Computed values

PbSi$_3$C$_2$Ge$_2$ [Cmm2, orthorhombic], -3% uniaxial strain along [001], other dimensions held by r2SCAN meta-GGA → density of states within about 0.2 eV of the Fermi level 0.244 states/eV per atom, energy relative to the unstrained cell 7.968 meV/atom, uniaxial stress, positive in tension -5.219 GPa
ordered Si$_{0.5}$Ge$_{0.5}$ [I$\bar{4}$m2, tetragonal] by r2SCAN meta-GGA → volume 16.9 Å³/atom
InGaPAs [P3m1, trigonal], +0.5% biaxial strain in the (11-20) plane by GGA-PBEsol → lowest optical phonon at the zone centre (negative if imaginary) 52.58 cm⁻¹
Ru$_7$Rh$_2$Pt$_5$ [P3m1, trigonal], +2.4% biaxial strain in the (10-10) plane by GGA-PBEsol → volume 14.4 Å³/atom
TaMoSe4 [P-6m2] by PBE+D3(BJ) → density 7.986 g/cm³, mean distance to the nearest neighbour 2.562 Å, lattice constant a 3.354 Å, lattice constant c 12.65 Å, mean distance from the Ta site to its 6 nearest neighbours 2.581 Å
In3AlN4 [Pm], -1.5% biaxial strain in the (001) plane by LAK → mean electron mass 0.14 m_e
lonsdaleite-type Sn by GGA-PBE → volume 36.7 Å³/atom; vs observed: Sn (I41/amd): volume = 27.06 Å³/atom (298 K, diffraction)
SnGaSbS4 [I-4m2] by GGA-PBE → density of states within about 0.2 eV of the Fermi level 0.229 states/eV per atom
Y$_3$Ge$_6$N$_{11}$ [P4bm, tetragonal], +1% biaxial strain in the (001) plane by GGA-PBEsol → energy relative to the unstrained cell 1.469 meV/atom, mean in-plane stress, positive in tension 2.006 GPa
CuInGeS$_4$ [I$\bar{4}$, tetragonal], +1.2% biaxial strain in the (001) plane by GGA-PBE → mean electron mass 0.20 m_e
Nb2CoAlS2 [Pm], -1% uniaxial strain along [100] by DFT-LDA → density of states within about 0.2 eV of the Fermi level 0.382 states/eV per atom
ordered NbAs$_{0.5}$P$_{0.5}$ [P1, triclinic] by r2SCAN meta-GGA → energy relative to the Cc order 2.155 meV/atom
CaMnFeP2 [I-4m2] by PET-OMat-S (machine-learned potential) → volume 14.7 Å³/atom
InNbS$_4$ [R$\bar{3}$m, rhombohedral] by GGA-PBEsol → volume 19.8 Å³/atom
ordered In$_{0.5}$Ga$_{0.5}$Sb [Ima2, orthorhombic] by PET-MAD-S 1.6 (machine-learned potential) → shear modulus (Hill average) 23.81 GPa, Young's modulus (Hill average) 60.53 GPa, highest zone-centre vibration of the computed cell 203.2 cm⁻¹, energy relative to the P-4m2 order 2.295 meV/atom, Poisson's ratio (Hill average) 0.271, Vickers hardness (empirical estimate) 3.596 GPa
CdZnTe2 [P3m1], -0.75% biaxial strain in the (0001) plane by GGA-PBE → lowest optical phonon at the zone centre (negative if imaginary) 30.85 cm⁻¹
BaSrZrTiO$_6$ [F$\bar{4}$3m, cubic], -2% biaxial strain in the (001) plane by B3LYP → calculated band gap 4.25 eV
Cr$_4$AlS$_8$ [F$\bar{4}$3m, cubic] by GGA-PBEsol → density 4.066 g/cm³, mean distance to the nearest neighbour 2.212 Å, lattice constant a 9.294 Å, mean distance from the Cr site to its 9 nearest neighbours 2.445 Å
Mg$_2$ZnO$_3$ [P$\bar{3}$m1, trigonal], -1% uniaxial strain along [0001] by r2SCAN meta-GGA → static permittivity 13.2
Sc$_3$FeC$_4$ [Immm, orthorhombic] by GGA-PBE → net moment 0.07 μB/atom
ordered Hf$_{0.5}$Zr$_{0.5}$Se$_2$ [P$\bar{4}$m2, tetragonal], at 2 GPa by GGA-PBEsol → lowest optical phonon at the zone centre (negative if imaginary) -41.79 cm⁻¹
MgZnSe2 [P3m1] by r2SCAN meta-GGA → bulk modulus 56 GPa
Cd$_5$S$_2$SeTe$_2$ [R3m, rhombohedral], +2% biaxial strain in the (0001) plane by GGA-PBEsol → strain normal to the (0001) plane -1.674 %
In$_4$NPAs$_2$ [Cm, monoclinic], Cm order with 46% unlike pairs by AM05 → volume 24.5 Å³/atom
FeNi [Pm$\bar{3}$m, cubic] by DFT-LDA → net moment 1.66 μB/atom; vs observed: Fe0.5Ni0.5 (alloy, Fm-3m): saturation moment per atom = 1.65 μB (magnetisation)
Hf$_5$VC$_4$ [P$\bar{3}$m1, trigonal] by GGA-PBEsol → density 11.69 g/cm³, mean distance to the nearest neighbour 2.193 Å, lattice constant a 3.208 Å, lattice constant c 15.80 Å, mean distance from the Hf site to its first shell of neighbours 2.224 Å
spinel Na$_2$WO$_4$ by GGA-PBE → calculated smallest direct gap 5.100 eV
RbTlSnF$_6$ [P3m1, trigonal] by GGA-PBE → elastic constant C33 24.96 GPa, elastic constant C44 4.14 GPa, Poisson's ratio (Hill average) 0.356, longitudinal speed of sound in a polycrystal 2.271 km/s, transverse speed of sound in a polycrystal 1.075 km/s, elastic Debye temperature 136.4 K
t-HfO$_2$ by PBE+U (remark: without LO-TO splitting) → top optical phonon 660 cm-1; vs observed: HfO2 (P21/c): highest zone-centre phonon = 773 cm⁻¹ (Raman scattering)
HfSn$_2$SSe$_5$, free-standing 2D crystal by DFT-LDA → electron affinity 5.77 eV
YScAl$_2$N$_4$ [P2/m, monoclinic] by GGA-PBEsol → hole mass (harmonic mean over directions) 0.457 m_e
rock-salt InAs [Fm-3m] by r2SCAN meta-GGA → volume 22.9 Å³/atom; vs observed: InAs (F-43m): volume = 27.79 Å³/atom (diffraction)